First-principles data

According to optB86b-vdW, alpha-Zr (at a pressure of 6 GPa) has a density of states within about 0.2 eV of the Fermi level of 1.006 states/eV per atom and a mean Fermi velocity of 3.507 10⁵ m/s.
At the GGA-PBEsol level, lonsdaleite-type Sn (remark: doubtful) shows a density of states within about 0.2 eV of the Fermi level of 0.055 states/eV per atom.
According to GGA-PBEsol, AlB2-type YB2 [P6/mmm] has a density of states within about 0.2 eV of the Fermi level of 0.330 states/eV per atom, a mean Fermi velocity of 6.015 10⁵ m/s, a Drude plasma energy (mean over directions) of 5.287 eV, a Drude plasma energy (in the basal plane) of 5.503 eV, a Drude plasma energy (along c) of 4.827 eV and a resistivity times mean free path, ρλ (mean over directions) of 11.16 10⁻¹⁶ Ω m².
According to GGA-PBEsol, cubic TiWRuAl [F4̄3m, cubic] has a density of states within about 0.2 eV of the Fermi level of 1.250 states/eV per atom and a mean Fermi velocity of 2.927 10⁵ m/s.
According to GGA-PBEsol, hexagonal TiTaCo₆ [P6̄m2, hexagonal] has a density of states within about 0.2 eV of the Fermi level of 1.150 states/eV per atom, a shear modulus (Hill average) of 124.4 GPa, a Young's modulus (Hill average) of 321.2 GPa, an elastic constant C11 of 422.7 GPa, an elastic constant C12 of 187.4 GPa and an elastic constant C13 of 150.4 GPa.
In the lab, Pt (Fm-3m) shows a plasma energy of 5.15 eV (Drude fit by eye to infrared optical constants). At the GGA-PBEsol level, Pt shows a density of states within about 0.2 eV of the Fermi level of 1.764 states/eV per atom, a mean Fermi velocity of 4.378 10⁵ m/s, a Drude plasma energy (mean over directions) of 8.922 eV and a resistivity times mean free path, ρλ (mean over directions) of 3.416 10⁻¹⁶ Ω m².
According to GGA-PBEsol, hexagonal NbMoSiC [P6̄m2, hexagonal] (cell parameters taken from NbMoAlC) has a density of states within about 0.2 eV of the Fermi level of 0.733 states/eV per atom.
In experiments on unstrained Pd (Fm-3m), the plasma energy is 6.5 eV (crystalline, Drude range up to 0.16 eV, damping 0.16 eV, optical) and the plasma energy is 6.5 eV (crystalline, Drude fit). At the WC level, Pd ((001) biaxial strain, ε∥ = +2.25%, ε⊥ = 0) shows a density of states within about 0.2 eV of the Fermi level of 2.255 states/eV per atom, a mean Fermi velocity of 2.803 10⁵ m/s, a Drude plasma energy (mean over directions) of 7.045 eV, a Drude plasma energy (in the basal plane) of 7.041 eV, a Drude plasma energy (along c) of 7.053 eV and a resistivity times mean free path, ρλ (mean over directions) of 4.241 10⁻¹⁶ Ω m².
According to LDA, potarite (PdHg) has a density of states within about 0.2 eV of the Fermi level of 0.270 states/eV per atom and a mean Fermi velocity of 10.03 10⁵ m/s.
According to GGA-PBEsol, antiperovskite Sc₃InC has a density of states within about 0.2 eV of the Fermi level of 0.152 states/eV per atom, a shear modulus (Hill average) of 87.79 GPa, a Young's modulus (Hill average) of 206.2 GPa, an elastic constant C11 of 230.7 GPa, an elastic constant C12 of 42.91 GPa and an elastic constant C44 of 83.92 GPa.
According to revTPSS, WSiC2 [P3m1] (on the lattice of WAlC2) has a density of states within about 0.2 eV of the Fermi level of 0.339 states/eV per atom and a mean Fermi velocity of 3.774 10⁵ m/s.
At the PBEsol+SOC level, NiAs-type SnCu [P6₃/mmc, hexagonal] (at a pressure of 4 GPa) shows a density of states within about 0.2 eV of the Fermi level of 0.297 states/eV per atom and a mean Fermi velocity of 11.29 10⁵ m/s.
According to GGA-PBEsol, hexagonal NbZrRuC [P6̄m2, hexagonal] (cell parameters taken from NbMoRuC) has a density of states within about 0.2 eV of the Fermi level of 0.533 states/eV per atom.
Experiment gives LaH2 (Fm-3m) a plasma energy of 3.88 eV (film, ellipsometry). At the GGA-PBEsol level, fluorite-type LaH2 [Fm-3m] shows a density of states within about 0.2 eV of the Fermi level of 0.318 states/eV per atom, a mean Fermi velocity of 5.070 10⁵ m/s, a Drude plasma energy (mean over directions) of 3.927 eV and a resistivity times mean free path, ρλ (mean over directions) of 16.88 10⁻¹⁶ Ω m².
At the optB86b-vdW level, CrB-type CaSi [Cmcm] (-0.8% biaxial strain in the (001) plane) shows a density of states within about 0.2 eV of the Fermi level of 0.439 states/eV per atom, a mean Fermi velocity of 3.681 10⁵ m/s, an energy relative to the unstrained cell of 1.164 meV/atom and a mean in-plane stress, positive in tension of -0.983 GPa.
At the rVV10 level, cubic Laves phase SrIr₂ (ε_biax = +3% in the (001) plane) shows a density of states within about 0.2 eV of the Fermi level of 1.066 states/eV per atom.
According to GGA-PBEsol, L10 PtZn [P4/mmm] has a density of states within about 0.2 eV of the Fermi level of 0.220 states/eV per atom, a mean Fermi velocity of 11.15 10⁵ m/s, a shear modulus (Hill average) of 74.39 GPa, a Young's modulus (Hill average) of 199.0 GPa, an elastic constant C11 of 340.7 GPa and an elastic constant C12 of 113.1 GPa.
According to r²SCAN, TiMo2 [P-3m1] has a density of states within about 0.2 eV of the Fermi level of 0.994 states/eV per atom, a mean Fermi velocity of 4.072 10⁵ m/s, a shear modulus (Hill average) of 70.20 GPa, a Young's modulus (Hill average) of 189.3 GPa, an elastic constant C11 of 305.6 GPa and an elastic constant C12 of 163.7 GPa.
At the PW91 level, hexagonal SrGe₂ [P6/mmm, hexagonal] shows a density of states within about 0.2 eV of the Fermi level of 0.439 states/eV per atom and a mean Fermi velocity of 7.241 10⁵ m/s.
According to r²SCAN, B2 MgLa [Pm-3m] has a density of states within about 0.2 eV of the Fermi level of 1.014 states/eV per atom, a mean Fermi velocity of 3.489 10⁵ m/s, a shear modulus (Hill average) of 20.38 GPa, a Young's modulus (Hill average) of 51.01 GPa, an elastic constant C11 of 45.04 GPa and an elastic constant C12 of 28.82 GPa.
At the SCAN level, Heusler YAg₂In shows a density of states within about 0.2 eV of the Fermi level of 0.308 states/eV per atom and a mean Fermi velocity of 7.950 10⁵ m/s.
At the RPBE level, tetragonal SrZn₂Ge₂ [I4/mmm, tetragonal] (cell parameters taken from SrNi₂Ge₂) shows a density of states within about 0.2 eV of the Fermi level of 0.237 states/eV per atom.
At the r²SCAN level, AuIn2 [Fm-3m] (-2% biaxial strain in the (001) plane) shows a density of states within about 0.2 eV of the Fermi level of 0.322 states/eV per atom, a mean Fermi velocity of 12.04 10⁵ m/s and a mean in-plane stress, positive in tension of -1.603 GPa.
According to LDA, orthorhombic Ag₃In [Pmm2, orthorhombic] has a density of states within about 0.2 eV of the Fermi level of 0.274 states/eV per atom.
According to GGA-PBEsol, A15 V₃Ge [Pm3̄n, cubic] (cell parameters taken from V₃Si) has a density of states within about 0.2 eV of the Fermi level of 1.470 states/eV per atom and a largest spin moment on one atom of 0.000 μB.
At the RPBE level, β-LiAl [Fd3̄m, cubic] (at a pressure of 15 GPa) (remark: doubtful) shows a density of states within about 0.2 eV of the Fermi level of 0.151 states/eV per atom.
At the WC level, B2 MgAu [Pm-3m] shows a density of states within about 0.2 eV of the Fermi level of 0.268 states/eV per atom, a mean Fermi velocity of 13.28 10⁵ m/s, a Drude plasma energy (mean over directions) of 8.877 eV and a resistivity times mean free path, ρλ (mean over directions) of 8.818 10⁻¹⁶ Ω m².
According to PBE+rVV10L, tetragonal AgAl₄ [I4/mmm, tetragonal] (cell parameters taken from CuAl₄) has a density of states within about 0.2 eV of the Fermi level of 0.314 states/eV per atom.
Experimentally, CoSi2 (Fm-3m) has a plasma energy of 5.8 eV (optical). According to GGA-PBEsol, fluorite-type CoSi₂ has a density of states within about 0.2 eV of the Fermi level of 0.339 states/eV per atom, a mean Fermi velocity of 7.517 10⁵ m/s, a Drude plasma energy (mean over directions) of 6.447 eV and a resistivity times mean free path, ρλ (mean over directions) of 9.220 10⁻¹⁶ Ω m².
At the LDA level, rock-salt HfN [Fm3̄m, cubic] (at a pressure of 6 GPa) shows a density of states within about 0.2 eV of the Fermi level of 0.287 states/eV per atom and a mean Fermi velocity of 11.43 10⁵ m/s.
According to MS2, cubic CaAl₆ [Pm3̄m, cubic] has a density of states within about 0.2 eV of the Fermi level of 0.165 states/eV per atom.
At the GGA-PBE level, tetragonal PtCuAl₄ [I422, tetragonal] shows a density of states within about 0.2 eV of the Fermi level of 0.373 states/eV per atom.